Benchmark for tetragonal Ni12P5

Volume. Calculations give 10.77 Å³/atom with r2SCAN and 11.12 Å³/atom with PBE. Measurements give 11.15 Å³/atom (diffraction).

Density. Calculations give 7.55 g/cm³ with PBE and 7.79 g/cm³ with r2SCAN. Measurements give 7.64 g/cm³ (X-ray).

Band gap. Calculations give 0.00 eV with PBE and 0.00 eV with r2SCAN. In the lab it is 0 eV (metallic, no gap).